| crystal | space group | lab value | theory | result |
|---|---|---|---|---|
| Rh₂ZrLa | Pm3̄m | - | r²SCAN+rVV10 | calculated band gap 0.00 eV |
| Sn₉Cu₆Rh₁₄ | C2/m | - | GGA-PBEsol | net magnetic moment μ 0.00 μB/atom |
| WC-type zirconium monotelluride | - | volume = 23.68 Å³/atom (diffraction) | r²SCAN+rVV10 | volume per atom 24.0 Å³ per atom |
| BeHf(130) surface | Cmcm | - | r²SCAN | surface energy σ 2.07 J/m² |